DFT results

Q: What does MACE-MPA-0+D3(BJ) (machine-learned potential) give for triclinic IBrCl$_{2}$ (space group P$\bar{1}$) (remark: doubtful: it relaxed to a cell whose proportions differ from the given one's by over 8%)?
A: The atomic volume is 34.0 Å3/atom.

Q: What does r²SCAN give for Ag2Se (space group P-3m1)?
A: The atomic volume is 20.6 Å3/atom.
In the lab, Ag2Se (P212121) shows a volume of 19.86 Å³/atom (290 K, diffraction).